DFT results

SeO2 (space group Pmc21) was studied in HSE06+D3, where its lowest Γ-point phonon frequency excluding acoustic modes (imaginary reported as negative) equals 34.76 1/cm. Sc3Ni2Zn (space group P4/mmm) (+1.2% biaxial strain in the (100) plane) was studied in hybrid DFT (HSE06), where its volume equals 16.9 Å³ per atom. Heusler HfRh2Al was studied in DFT (r2SCAN), where its volume equals 15.3 Å³ per atom. Within PBEsol+DMFT, CoFe4 (space group C2/m) is found to have a largest long-lived d-shell local moment in the paramagnetic state of 0.790 μ_B, an instantaneous d-shell moment (maximum over sites) of 1.986 μ_B and a ratio of the quasiparticle effective mass to the band mass of 1.965. Within hybrid DFT (HSE06), ZrMoN (space group Pmn21) (in the unit cell of TiMoN) is found to have a calculated Eg of 0.00 eV. titanium ditelluride (TiTe2) (space group I4/mmm) was studied in rVV10, where its magnetization M equals 0.45 Bohr magnetons per atom. PbTiO3 (space group R3m) (on the lattice of PbHfO3) was studied in vdW-DF-C09, where its calculated Eg equals 2.67 eV. Within optB88-vdW, Ag (space group Fm-3m) (+3% biaxial strain in the (111) plane) (remark: doubtful) is found to have an energy difference ΔE with respect to the unstrained lattice of 15.01 meV/atom. Within DFT (r2SCAN), BaSrPd2Ag (space group C2) is found to have a ρ_calc of 7.059 g/cc, a mean nearest-neighbour (NN) spacing of 2.956 Å, a mean interatomic distance between strontium and its 15 nearest neighbouring atoms of 3.536 Å and a mean interatomic distance between barium and its 15 nearest neighbouring atoms of 3.538 Å. Within DFT (r2SCAN), Ra2LaSbO6 (space group R-3) (uniaxial strain ε = -0.75% along [11-20]) is found to have a lowest Γ-point phonon frequency excluding acoustic modes (imaginary reported as negative) of 29.01 1/cm, a mean clamped-ion dielectric constant of 4.064 and a long-wavelength index of refraction (isotropic average) of 2.016. Hg4Mg3Se2Te5 (space group R3m) was studied in DFT (r2SCAN), where its lattice parameter a equals 4.536 Å, its unit-cell parameter c equals 77.30 Å, its ρ_calc equals 6.045 g/cc and its mean nearest-neighbour (NN) spacing equals 2.738 Å. ZrSnTe (space group P4/nmm) was studied in DFT (PBEsol), where its bulk resistivity at room temperature equals 31.3 μΩ cm. Within DFT (LDA), hafnium trisulfide (HfS3) (space group P21/m) is found to have a calculated minimum vertical band gap of 1.001 eV. When HfS3 (monoclinic ZrSe3-type, P21/m) is measured, the smallest direct gap is 2.3 eV (nanostructure, UV-vis-NIR absorption). Within DFT (LDA), V6Mo (space group R-3) is found to have a density of states within about 0.2 eV of the Fermi energy of 1.486 states/eV per atom. Within DFT (PBEsol), reidite-type hafnium silicate is found to have a lowest Γ-point phonon frequency excluding acoustic modes (imaginary reported as negative) of 148.6 1/cm, a mean clamped-ion dielectric constant of 4.368, a long-wavelength index of refraction (isotropic average) of 2.090 and a birefringence Δn (ne − no) of -0.015. In the lab, HfSiO4 (phase not stated) shows an electronic permittivity of 3.8. Within PET-OMat-S (machine-learned potential), triclinic CaGe2O5 ((100) biaxial strain, ε = -1%) (remark: without LO-TO splitting) is found to have a highest phonon wavenumber at q = 0 (without LO–TO splitting) of 824 1/cm. HfZr4Zn (space group P4/mmm) was studied in PET-MAD-S 1.6 (machine-learned potential) (remark: without LO-TO splitting), where its highest phonon wavenumber at q = 0 (without LO–TO splitting) equals 178 1/cm. Sc2NiAs (space group Amm2) (-2% biaxial strain in the (001) plane) was studied in DFT (r2SCAN), where its maximum first-shell bond length around scandium equals 2.960 Å and its strain perpendicular to the (001) plane equals 1.448 %. Within DFT (r2SCAN), MgHg3S2Te2 (space group Amm2) (remark: without LO-TO splitting) is found to have a highest phonon wavenumber at q = 0 (without LO–TO splitting) of 307 1/cm. Within DFT (LDA), Ti2SnN (space group R-3m) (in the unit cell of Ti2GeN) is found to have a density of states within about 0.2 eV of the Fermi energy of 0.728 states/eV per atom and a mean magnitude of the group velocity on the Fermi surface of 3.711 10⁵ m/s. Bi2O2S (space group Pnnm) (at 16 GPa) was studied in DFT (PBEsol) (remark: doubtful), where its mean clamped-ion dielectric constant equals 11.39 and its long-wavelength index of refraction (isotropic average) equals 3.374. Within hybrid DFT (HSE06), RhCd (space group P213) is found to have a volume of 16.9 Å³ per atom. Within vdW-DF3-opt1, rock-salt strontium telluride (space group Fm-3m) is found to have a volume of 35.9 Å³ per atom. Within r2SCAN+rVV10, BaMg3O4 (space group Cmmm) (remark: doubtful: it includes the strain energy of another functional's geometry) is found to have a ΔHf of -2.61 eV/atom. C6H4ClNO2 (space group P1) (at 2 GPa) was studied in HSE06+D3(BJ), where its lowest Γ-point phonon frequency excluding acoustic modes (imaginary reported as negative) equals 74.01 1/cm. Ca4Cl3FAt4 (space group I-42m) was studied in r2SCAN+D3(BJ)-ATM, where its ΔHf equals -2.43 eV/atom. CaAgBi (space group F-43m) was studied in M05-2X, where its calculated Eg equals 1.91 eV. Within hybrid DFT (HSE06), Zr3CN (space group R32) is found to have a density of states within about 0.2 eV of the Fermi energy of 0.601 states/eV per atom. Within DFT (r2SCAN), Ag2AuTeSe3Br (space group Cm) is found to have a mean interatomic distance between silver and its 4 nearest neighbouring atoms of 2.680 Å and a mean interatomic distance between gold and its 4 nearest neighbouring atoms of 2.673 Å. Within hybrid DFT (HSE06), Ca2AgY (space group P4mm) is found to have a calculated Eg of 0.00 eV. Within DFT (PBEsol), MgZnIn (space group F-43m) is found to have a K0 of 52 GPa. Within PBE0, In4BAs5 (space group I-4) is found to have a calculated Eg of 1.43 eV.